Simulation summary

Q: What does HSE06@PBE give for In<sub>3</sub>AlP<sub>4</sub> (space group Amm2, #38) (+2% uniaxial strain along [010])?
A: The calculated band gap is 1.5 eV.
As measured, In3AlP4 (alloy, P63mc) has a band gap of 2.05 eV (nanostructure, 300 K, cathodoluminescence).

Task: estimate the r²SCAN result for Au<sub>2</sub>Cl<sub>3</sub> (space group R-3c, #167).
Answer: calculated band gap 0.0 eV

Task: estimate the GGA-PBE result for Cs<sub>2</sub>YTa<sub>2</sub>O<sub>8</sub> (space group P4/mmm, #123).
Answer: calculated band gap 0.0 eV

Task: estimate the GGA-PBE result for SnSi2O6 (space group C222).
Answer: calculated band gap 3.3 eV

Task: estimate the GGA-PBE result for YSc2Al2N5 (space group Cm).
Answer: calculated band gap 0.6 eV

Q: What does GGA-PBEsol give for Ag<sub>2</sub>MgPb (space group P6<sub>3</sub>/mmc, #194)?
A: The calculated band gap is 0.0 eV.

Q: What does r2SCAN+D3(BJ) give for Ga<sub>2</sub>AlPAs<sub>2</sub> (space group I-4m2, #119) (-3.6% biaxial strain in the (100) plane, other dimensions held)?
A: The calculated band gap is 1.2 eV.

Q: What does HSE06+D3(BJ) give for Zn<sub>2</sub>STe (space group P3m1, #156)?
A: The calculated band gap is 1.2 eV.
As measured, ZnS0.5Te0.5 (alloy) has a band gap of 2.36 eV.

Task: estimate the HSE06@PBE result for NaGe<sub>2</sub>N<sub>3</sub> (space group Cmc2<sub>1</sub>, #36) (-1.5% uniaxial strain along [010]).
Answer: calculated band gap 3.7 eV

Q: What does r²SCAN give for In<sub>2</sub>Al<sub>3</sub>BN<sub>6</sub> (space group Cm, #8)?
A: The calculated band gap is 2.0 eV.

Task: estimate the GGA-PBE result for IrCo<sub>2</sub>Al<sub>6</sub> (space group P4/mmm, #123) (at 4 GPa).
Answer: calculated band gap 0.0 eV

Task: estimate the PBEsol0 result for CaTe<sub>2</sub> (space group Pa-3, #205).
Answer: calculated band gap 3.2 eV

Task: estimate the GGA-PBE result for Sr<sub>3</sub>HfMn<sub>2</sub>O<sub>9</sub> (space group P4/mmm, #123) (on the lattice of Sr3HfTi2O9).
Answer: calculated band gap 0.0 eV

Task: estimate the DFT-LDA result for Sc<sub>3</sub>InN<sub>4</sub> (space group Cmmm, #65).
Answer: calculated band gap 0.7 eV

Task: estimate the DFT-LDA result for Co3PtSiGe (space group Pm).
Answer: calculated band gap 0.0 eV

Task: estimate the rSCAN result for AlTaC<sub>2</sub> (space group P3m1, #156).
Answer: calculated band gap 0.0 eV